First-principles data

Crystal; Symmetry; Case; Theory; Remark; Result; expt.
AgCu2Sn; F-43m, #216; -; r2SCAN; -; E_form 0.17 eV atom⁻¹; -
AlBi2FeO6; P4/mmm, #123; at 12 GPa; PBE; -; "a-axis length 3.738 angstrom; unit-cell parameter c 7.535 angstrom; ρ 9.410 g/cm3; nearest-neighbor distance averaged over all atoms 2.021 angstrom; shortest Al nearest-neighbour distance 1.858 angstrom; distance from Al to its farthest first-shell neighbor 1.869 angstrom"; -
Ca3In; Fm-3m, #225; +2% biaxial strain in the (001) plane, other dimensions held; WC; -; "electronic DOS in a window of about ±0.2 eV centered on the Fermi energy 0.669 states/eV per atom; mean carrier speed at the Fermi energy 4.263 10⁵ m/s; strain energy E_s 4.663 meV atom⁻¹; average in-plane stress (σ_xx + σ_yy)/2 (tensile > 0) 1.127 GPa"; -
GeO6Si2; C222, #21; -; mBJ; doubtful; directionally averaged hole effective mass (harmonic mean) 4.000 m₀; -
N5NbTi4; R-3m, #166; -0.8% uniaxial strain along [0001]; PET-OMat-S (machine-learned potential); -; "strain energy E_s 0.526 meV atom⁻¹; longitudinal stress in uniaxial tension (+) or compression (−) -2.196 GPa"; -
anatase titania; -; +2% uniaxial strain along [110]; GFN1-xTB (tight binding); -; lowest zone-center optical phonon frequency (negative if imaginary) -33.18 cm^-1; -
WP; P-6m2; -1.5% biaxial strain in the (0001) plane; PBE; -; volume per atom 14.3 Å³ per atom; unstrained WP (Pnma): volume = 14.39 Å³/atom (diffraction)
MgAg5Cd4; P4/mmm; -3% biaxial strain in the (110) plane, other dimensions held; r2SCAN; -; "nearest-neighbor distance averaged over all atoms 2.798 angstrom; shortest Cd nearest-neighbour distance 2.811 angstrom; distance from Cd to its farthest first-shell neighbor 3.342 angstrom"; -
Cs2SnI6; Fm-3m; -; PBE; -; "a-axis length 12.04 angstrom; ρ 4.358 g/cm3; nearest-neighbor distance averaged over all atoms 3.210 angstrom; shortest I nearest-neighbour distance 2.911 angstrom; distance from I to its farthest first-shell neighbor 2.911 angstrom"; a = 11.67 Å
Sb2SeTe2; -; freestanding sheet, +2.25% biaxial strain in its plane; PBE; doubtful; valence band maximum below the vacuum level 5.57 eV; -
tellurium; Pmma, #51; -; r2SCAN+rVV10; -; bulk modulus K 42 GPa; Te (P3121): bulk modulus = 23 GPa (measurement temperature between 1 and 300 K)
ordered WS1.25Se0.75; Pm, #6; +3% biaxial strain in the (001) plane, other dimensions held; GFN1-xTB (tight binding); doubtful: it relaxed to a cell whose proportions differ from the given one's by over 8%; "directionally averaged hole effective mass (harmonic mean) 0.638 m₀; strain energy E_s 21.29 meV atom⁻¹; average in-plane stress (σ_xx + σ_yy)/2 (tensile > 0) 6.062 GPa"; -
ordered GeS0.5Se0.25Te0.25; Pm, #6; +1% uniaxial strain along [100]; HSE06@PBE; -; calculated minimum direct band gap 1.265 eV; -
PbSeO3; -; sheet, +3% biaxial strain in its plane; WC; -; EA 2.46 eV; -
BaCaLaAsO6; F-43m; -; MACE-MPA-0 (machine-learned potential); without LO-TO splitting; highest phonon wavenumber at q = 0 (without LO–TO splitting) 731 cm^-1; -
C2FeNiO6; R-3, #148; -; vdW-DF-cx; not the ground state; magnetic moment 0.22 μ_B/atom; -
InN3Sc2; P-3m1, #164; +3% biaxial strain in the (0001) plane, other dimensions held; LDA; -; "nearest-neighbor distance averaged over all atoms 2.272 angstrom; shortest N nearest-neighbour distance 2.253 angstrom; distance from N to its farthest first-shell neighbor 2.333 angstrom"; -
Mn2BiSb3O8; Ama2; -; PBE+U; -; E_form -1.82 eV atom⁻¹; -
ordered In0.5Al0.5YN2; P3m1, #156; P3m1 order with 10% unlike pairs; LDA; doubtful: it includes the strain energy of another functional's geometry; energy per atom referenced to the P3m1-ordered phase with 40% unlike pairs -12.69 meV atom⁻¹; -
cubic antiperovskite Ca3GeO; Pm-3m, #221; -; PBEsol; -; E_form -1.63 eV atom⁻¹; -
ordered Ga0.75Al0.25Sb; P3m1, #156; -; PET-MAD-S 1.6 (machine-learned potential); -; volume per atom 29.1 Å³ per atom; -
Cd3S2Se; P31m, #157; -; PBE; -; directionally averaged hole effective mass (harmonic mean) 0.284 m₀; -
ordered MnGa0.5Al0.5Pb; P4mm, #99; -; MACE-MPA-0 (machine-learned potential); -; "elastic tensor component C44 20.70 GPa; Voigt-Reuss-Hill Poisson ratio ν_VRH 0.260; longitudinal sound velocity v_l (polycrystalline) 2.731 km/s; transverse elastic wave velocity in the polycrystal 1.556 km/s; Debye temperature Θ_D from the average sound velocity 189.7 K"; -
lithium metal; Im-3m, #229; -; BLYP; doubtful: the k-mesh, or the interpolation on it, may be too coarse; volume per atom 19.6 Å³ per atom; volume = 21.61 Å³/atom (293 K, diffraction)
In4NPSb2; R3m; -; PBEsol; -; "ρ 5.760 g/cm3; nearest-neighbor distance averaged over all atoms 2.506 angstrom; a-axis length 4.195 angstrom; unit-cell parameter c 42.42 angstrom; avg. 1NN shell distance (In site) 2.581 angstrom"; -
Cr3CoS4Br4; -; sheet, +1.2% uniaxial strain along a shortest lattice vector; PBE; -; electron work function 5.76 eV; -
BaSSb2Ti2; P4/mmm, #123; +1.6% uniaxial strain along [001]; PBEsol; -; "electronic DOS in a window of about ±0.2 eV centered on the Fermi energy 0.955 states/eV per atom; spin polarization ratio near the Fermi energy 28.18 %; maximum atom-resolved spin moment 0.492 Bohr magnetons; strain energy E_s 1.431 meV atom⁻¹; longitudinal stress in uniaxial tension (+) or compression (−) 1.064 GPa"; -
CLiMnO4; Pnma, #62; -; r2SCAN; -; maximum atom-resolved spin moment 3.740 Bohr magnetons; -
MoO2PbS; P4/mmm, #123; -; MACE-MPA-0 (machine-learned potential); -; "elastic tensor component C44 27.40 GPa; Voigt-Reuss-Hill Poisson ratio ν_VRH 0.288; longitudinal sound velocity v_l (polycrystalline) 4.980 km/s; transverse elastic wave velocity in the polycrystal 2.718 km/s; Debye temperature Θ_D from the average sound velocity 348.4 K"; -
Hf2Ni2Sn; P4/mbm, #127; -; PBEsol; -; electronic DOS in a window of about ±0.2 eV centered on the Fermi energy 0.428 states/eV per atom; -
As3Ga2In; P3m1, #156; -; PBEsol; -; "elastic tensor component C44 30.97 GPa; Voigt-Reuss-Hill Poisson ratio ν_VRH 0.268; Vickers hardness predicted by an empirical model 5.209 GPa; longitudinal sound velocity v_l (polycrystalline) 4.487 km/s; transverse elastic wave velocity in the polycrystal 2.527 km/s; Debye temperature Θ_D from the average sound velocity 288.0 K"; -
In2GaAlN4; I-4; -; SevenNet-l3i5 (machine-learned potential); -; E_form -0.43 eV atom⁻¹; -